When Si substituting for B (site 2 of 2) in CuB4O7 (Cmcm) (1 in 16) is calculated with r2SCAN+D3(BJ)-ATM (remark: doubtful: it includes the strain energy of another functional's geometry), the substitution energy is -0.17 eV.

We ran PBEsol on MnP-type FeAs (Pnma) (remark: not the ground state) and found that its lattice constant a is 5.332 Å, its lattice constant b is 3.251 Å, its lattice constant c is 5.911 Å, its density is 8.478 g/cm³, its mean distance to the nearest neighbour is 2.291 Å and its shortest distance between two atoms is 2.291 Å. In the lab, it shows a = 5.44, b = 3.371, c = 6.026 Å (diffraction, on the paper's own axes) and a density of 7.83 g/cm³.

When the (110) surface of VCrMnSi (F-43m) (8.0 Å film) is calculated with r2SCAN (remark: doubtful), the mean distance to the nearest neighbour is 2.469 Å, the distance between the film's outermost nuclei is 6.204 Å and the shortest distance between two atoms is 2.465 Å.

We ran r2SCAN on a film, in (10-11) orientation, of PtAg2 intermetallic (about 11 Å thick ({511} on the underlying cubic axes), with Cu for the outermost Ag) and found that its density of states within about 0.2 eV of the Fermi level is 0.373 states/eV per atom.

We ran r2SCAN on ordered Ba2Al0.5In0.5SnAs (No. 6) and found that its bulk modulus is 28 GPa.

When Y5Bi4S (I4/m) is calculated with r2SCAN, the density of states within about 0.2 eV of the Fermi level is 0.236 states/eV per atom.

When a neutral Ag-on-Al antisite (site 1 of 2) in TiAgAl2 (I-4m2) (36-atom cell) is calculated with v2-sregTM, the density of states within about 0.4 eV of the Fermi level is 0.811 states/eV per atom.

We ran r2SCAN on Pb4 S3 Se2 Sn1 (No. 44) (remark: doubtful) and found that its hole mass (harmonic mean over directions) is 0.117 m_e.

When a film, in (001) orientation, of ScHfAg intermetallic (about 12 Å thick ({001} on the underlying tetragonal axes), with Li for the outermost Sc) is calculated with HSE06, the computed band gap is 0.00 eV.

We ran SevenNet-0 (machine-learned potential) on the zirconium niobium nitride ZrNbN (No. 129) and found that its shear modulus (Hill average) is 40.32 GPa, its Young's modulus (Hill average) is 111.0 GPa, its elastic constant C11 is 225.6 GPa, its elastic constant C12 is 145.7 GPa, its elastic constant C13 is 117.5 GPa and its elastic constant C33 is 169.2 GPa.

When the neutral Te vacancy (site 2 of 2) in a sheet of ordered MoS0.5Se0.5Te (36-atom cell, from the pure elements) is calculated with SevenNet-l3i5+D3(BJ) (machine-learned potential), the formation energy is 1.63 eV.

We ran PET-OMAD-S (machine-learned potential) on Sc4N2Se3 (C2/m) and found that its shear modulus (Hill average) is 50.16 GPa, its Young's modulus (Hill average) is 125.4 GPa, its Poisson's ratio (Hill average) is 0.250, its longitudinal speed of sound in a polycrystal is 5.833 km/s, its transverse speed of sound in a polycrystal is 3.366 km/s and its elastic Debye temperature is 420.4 K.

We ran r2SCAN+rVV10 on Co1 Ge1 Ir1 Si3 (No. 8) and found that its computed band gap is 0.00 eV.

When a film, in (001) orientation, of Fe4Zn3 intermetallic (about 10 Å thick ({100} on the underlying cubic axes), with Hg for the outermost Zn) is calculated with LDA, the work function is 4.68 eV.

We ran BEEF-vdW on the neutral Sr vacancy in Sr2ZnGa3Al4 intermetallic (No. 115) (40-atom cell, from the pure elements) (remark: doubtful: it includes the strain energy of another functional's geometry) and found that its formation energy is 2.71 eV.

When a Pb-on-vanadium substitution in F5 H2 K2 O1 V1 (No. 15) (1 in 4) is calculated with PBEsol, the substitution energy is 2.15 eV.

When the (11-20) surface of NaLi4NBr2 (R-3m) (9.5 Å film) is calculated with HSE06, the mean distance to the nearest neighbour is 2.225 Å, the distance between the film's outermost nuclei is 8.277 Å and the shortest distance between two atoms is 1.840 Å.

We ran r2SCAN on the (110) face of TiAu3Zn2 intermetallic (No. 123) (10.8 Å film) and found that its surface energy is 1.16 J/m².

We ran WC on a Si-on-Ni substitution in barium nickel oxide BaNiO2 (No. 63) (1 in 8) and found that its computed widest gap near the Fermi level is 0.247 eV and its computed gap between filled and empty levels is 0.247 eV.

We ran r2SCAN+D3(BJ) on the (100) face of Pd4Au3Al intermetallic (No. 139) (6.1 Å film) and found that its work function is 5.11 eV.

When Fr9Bi2Sb (Immm) is calculated with r2SCAN, the volume is 54.4 Å³ per atom.

When Nb2RuTe4 (C2/m) is calculated with HSE06, the density of states within about 0.2 eV of the Fermi level is 0.277 states/eV per atom.

We ran r2SCAN on a Hf-on-Ta substitution in TaMnRh6 intermetallic (No. 123) (1 in 4) and found that its substitution energy is -0.37 eV.

When the scandium aluminum oxide ScAlO3 (No. 11) is calculated with MACE-MPA-0 (machine-learned potential) (remark: without LO-TO splitting), the highest zone-center phonon frequency is 743 cm⁻¹.